{"compound": "YMgLaAg", "space_group": "F4̄3m, no. 216", "method": "r2SCAN", "ρ [g/cm^3]": 5.390, "mean nearest-neighbour (NN) spacing [angstrom]": 3.302, "lattice parameter a [angstrom]": 7.627, "mean distance between the yttrium site and the 8 closest atoms [angstrom]": 3.302}
{"compound": "CsCa₂TaO₅", "space_group": "Immm, no. 71", "method": "r2SCAN", "ρ [g/cm^3]": 5.814, "mean nearest-neighbour (NN) spacing [angstrom]": 2.187, "lattice parameter a [angstrom]": 4.032, "unit cell dimension b [angstrom]": 6.227, "lattice parameter c [angstrom]": 10.78, "mean distance between the cesium site and the 10 closest atoms [angstrom]": 3.086}
{"compound": "In4P3Te", "space_group": "Pm-3m", "method": "r2SCAN", "ρ [g/cm^3]": 6.116, "mean nearest-neighbour (NN) spacing [angstrom]": 2.847, "lattice parameter a [angstrom]": 5.694, "avg. distance from Te to its 6 NNs [angstrom]": 2.847, "avg. distance from P to its 6 NNs [angstrom]": 2.847}
{"compound": "SnSi2", "space_group": "C2/m", "method": "r2SCAN", "ρ [g/cm^3]": 3.963, "mean nearest-neighbour (NN) spacing [angstrom]": 2.427, "lattice parameter a [angstrom]": 13.53, "unit cell dimension b [angstrom]": 4.100, "lattice parameter c [angstrom]": 5.834, "angle β between the conventional lattice vectors a and c [°]": 115.1}
{"compound": "Ba₂MoZnN", "space_group": "P4/mmm, no. 123", "method": "PBEsol", "ρ [g/cm^3]": 5.894, "mean nearest-neighbour (NN) spacing [angstrom]": 2.613, "lattice parameter a [angstrom]": 5.675, "lattice parameter c [angstrom]": 3.936, "mean distance between the molybdenum site and the 2 closest atoms [angstrom]": 1.968}
{"compound": "Li2PbO3", "space_group": "C2/c", "experiment": "a = 5.45, b = 9.26, c = 5.48 Å (on the paper's own axes)", "method": "r2SCAN", "ρ [g/cm^3]": 5.920, "mean nearest-neighbour (NN) spacing [angstrom]": 1.945, "lattice parameter a [angstrom]": 10.11, "unit cell dimension b [angstrom]": 5.859, "angle β between the conventional lattice vectors a and c [°]": 124.1, "mean distance between the lead site and the 3 closest atoms [angstrom]": 2.099}
{"compound": "Rb2PdCuF6", "space_group": "Fm-3m", "method": "r2SCAN", "ρ [g/cm^3]": 5.171, "mean nearest-neighbour (NN) spacing [angstrom]": 2.226, "lattice parameter a [angstrom]": 8.360, "mean distance between the copper site and the 6 closest atoms [angstrom]": 2.028}
{"compound": "NaMg4Sb3", "space_group": "R-3m", "method": "r2SCAN", "ρ [g/cm^3]": 3.570, "mean nearest-neighbour (NN) spacing [angstrom]": 2.865, "lattice parameter a [angstrom]": 4.706, "lattice parameter c [angstrom]": 35.33, "mean distance between the sodium site and the 6 closest atoms [angstrom]": 3.344}
{"compound": "Fe6IrRh2Au3", "space_group": "C2/m", "method": "r2SCAN", "ρ [g/cm^3]": 12.98, "mean nearest-neighbour (NN) spacing [angstrom]": 2.636, "lattice parameter a [angstrom]": 9.193, "unit cell dimension b [angstrom]": 5.533, "lattice parameter c [angstrom]": 6.666, "angle β between the conventional lattice vectors a and c [°]": 92.96}
{"compound": "Ca₂BiNbO₆", "space_group": "R3̄, no. 148", "method": "r2SCAN", "ρ [g/cm^3]": 5.645, "mean nearest-neighbour (NN) spacing [angstrom]": 2.095, "lattice parameter a [angstrom]": 5.868, "lattice parameter c [angstrom]": 14.15, "mean distance between the calcium site and the 3 closest atoms [angstrom]": 2.305}
{"compound": "AlPOTe₂Se", "space_group": "P1, no. 1", "method": "r2SCAN", "ρ [g/cm^3]": 4.021, "mean nearest-neighbour (NN) spacing [angstrom]": 2.010, "lattice parameter a [angstrom]": 5.513, "unit cell dimension b [angstrom]": 6.244, "lattice parameter c [angstrom]": 6.354, "avg. distance from Se to its 2 NNs [angstrom]": 2.325}
{"compound": "PNS", "space_group": "P3₂, no. 145", "method": "r2SCAN", "ρ [g/cm^3]": 2.609, "mean nearest-neighbour (NN) spacing [angstrom]": 1.742, "lattice parameter a [angstrom]": 5.329, "lattice parameter c [angstrom]": 5.980, "mean distance between the sulfur site and the 2 closest atoms [angstrom]": 2.118}
{"compound": "Pt5Au", "space_group": "P-62m", "method": "PBEsol", "ρ [g/cm^3]": 21.03, "mean nearest-neighbour (NN) spacing [angstrom]": 2.742, "lattice parameter a [angstrom]": 4.776, "lattice parameter c [angstrom]": 4.686, "mean distance between the gold site and the 12 closest atoms [angstrom]": 2.805}
{"compound": "C₇Si₉", "space_group": "R3m, no. 160", "method": "r2SCAN", "ρ [g/cm^3]": 3.143, "mean nearest-neighbour (NN) spacing [angstrom]": 1.902, "lattice parameter a [angstrom]": 2.828, "lattice parameter c [angstrom]": 77.11, "mean distance between the carbon site and the 4 closest atoms [angstrom]": 1.734}
{"compound": "NaN₃", "space_group": "C2/m, no. 12", "experiment": "NaN3 (F5_1, trigonal, R-3m): density 1.846 g/cm³", "method": "PBEsol", "ρ [g/cm^3]": 1.850, "mean nearest-neighbour (NN) spacing [angstrom]": 1.510, "avg. distance from Na to its 6 NNs [angstrom]": 2.505}
{"compound": "Mg2ZnCdIn2", "space_group": "P-4m2", "method": "r2SCAN", "ρ [g/cm^3]": 5.426, "mean nearest-neighbour (NN) spacing [angstrom]": 2.785, "avg. distance from Zn to its 8 NNs [angstrom]": 2.762, "avg. distance from Cd to its 8 NNs [angstrom]": 2.903}
{"compound": "Nb₄C₃N", "space_group": "Fmm2, no. 42", "method": "r2SCAN", "ρ [g/cm^3]": 7.687, "mean nearest-neighbour (NN) spacing [angstrom]": 2.249, "lattice parameter a [angstrom]": 5.723, "unit cell dimension b [angstrom]": 6.066, "lattice parameter c [angstrom]": 10.49, "avg. distance from N to its 6 NNs [angstrom]": 2.265}
{"compound": "Au₂CuAl", "space_group": "Cmmm, no. 65", "method": "r2SCAN", "ρ [g/cm^3]": 13.24, "mean nearest-neighbour (NN) spacing [angstrom]": 2.705, "lattice parameter a [angstrom]": 6.094, "unit cell dimension b [angstrom]": 6.096, "lattice parameter c [angstrom]": 3.272, "mean distance between the gold site and the 12 closest atoms [angstrom]": 2.819}
{"compound": "HfCuGa₅", "space_group": "P4/mmm, no. 123", "method": "r2SCAN", "ρ [g/cm^3]": 8.450, "mean nearest-neighbour (NN) spacing [angstrom]": 2.598, "lattice parameter a [angstrom]": 4.234, "mean distance between the copper site and the 8 closest atoms [angstrom]": 2.496}
{"compound": "tetragonal SrSnO3", "space_group": "I4/mcm", "experiment": "SrSnO3 (perovskite, Pnma): density 6.434 g/cm³ (from unit-cell volume)", "method": "r2SCAN", "ρ [g/cm^3]": 6.376, "mean nearest-neighbour (NN) spacing [angstrom]": 2.161, "lattice parameter a [angstrom]": 5.675, "lattice parameter c [angstrom]": 8.225, "avg. distance from Sn to its 6 NNs [angstrom]": 2.052}
{"compound": "Ta₂Ni₄Al₃Ga₃", "space_group": "I4/mmm, no. 139", "method": "r2SCAN", "ρ [g/cm^3]": 9.247, "mean nearest-neighbour (NN) spacing [angstrom]": 2.530, "lattice parameter a [angstrom]": 4.037, "lattice parameter c [angstrom]": 19.54, "mean distance between the tantalum site and the 12 closest atoms [angstrom]": 2.849}
{"compound": "TiAg₅", "space_group": "P4/mmm, no. 123", "method": "r2SCAN", "remark": "doubtful: a missing or small moment may come from starting with too little spin, or none", "ρ [g/cm^3]": 9.470, "mean nearest-neighbour (NN) spacing [angstrom]": 2.870, "lattice parameter a [angstrom]": 2.870, "lattice parameter c [angstrom]": 12.50, "mean distance between the titanium site and the 12 closest atoms [angstrom]": 2.883}
{"compound": "Ni5PtCo2", "space_group": "I4/mmm", "method": "r2SCAN", "ρ [g/cm^3]": 11.06, "mean nearest-neighbour (NN) spacing [angstrom]": 2.519, "lattice parameter a [angstrom]": 5.038, "lattice parameter c [angstrom]": 7.174, "avg. distance from Ni to its 12 NNs [angstrom]": 2.525, "avg. distance from Pt to its 12 NNs [angstrom]": 2.525}
{"compound": "NaH₂N", "space_group": "P4̄2₁m, no. 113", "experiment": "NaH2N (Fddd): density 1.39 g/cm³ (298 K)", "method": "r2SCAN+D3(BJ)", "ρ [g/cm^3]": 1.746, "mean nearest-neighbour (NN) spacing [angstrom]": 1.377, "lattice parameter a [angstrom]": 4.322, "lattice parameter c [angstrom]": 3.973, "mean distance between the sodium site and the 8 closest atoms [angstrom]": 2.444}